Computed values

LDA+U gives PbSrZr2O6 [Fm-3m] a calculated direct band gap of 3.120 eV.
r²SCAN gives Na₂S₂Zn [Ibam] a calculated direct band gap of 2.944 eV.
HSE gives Cr₂LaO₆Sc [R3] (at 5 GPa) a calculated direct band gap of 4.540 eV and a largest on-site spin moment of 2.796 μ_B.
HSE predicts that AsIn₂P [P4̄m2] has a calculated direct band gap of 0.907 eV.
GGA-PBEsol gives Br₂ClCsSn [P4/mmm] a calculated direct band gap of 0.572 eV. When Br2ClCsSn (alloy, Pm-3m) is measured, the band gap is 2.1 eV (diffuse reflectance).
rev-vdW-DF2 gives B₂NP [P6̄m2] (at 1.5 GPa) a calculated direct band gap of 0.469 eV.
HSE06@PBE predicts that NaNO2 [Imm2] (+1% uniaxial strain along [010]) has a calculated direct band gap of 4.590 eV. Experimentally, unstrained NaNO2 (Imm2) has an optical gap of 3.14 eV (293 K).
GGA-PBEsol predicts that Hf₂O₆Ti [I4/mmm] (in the Hf₂ZrO₆ lattice) has a calculated direct band gap of 1.354 eV.
HSE06@PBE gives GaN [P6₃/mmc] a calculated direct band gap of 2.425 eV. Experimentally, GaN (wurtzite, P63mc) has a band gap of 3.4 eV (optical).
GW (G0W0@PBE) gives Ge₂SSe [P2₁/m] (+1.2% (001) biaxial strain) a calculated direct band gap of 1.495 eV. In experiments on unstrained Ge2SSe (alloy, Pnma), the smallest direct gap is 1.38 eV (polarised absorption and photoreflectance).
HSE predicts that a 2D slab of SSeW (ε_biax = +2% in plane) has a calculated direct band gap of 1.894 eV.
GW (G0W0@PBE) predicts that matlockite-type ClFSr (+2.4% (001) biaxial strain) has a calculated direct band gap of 8.772 eV.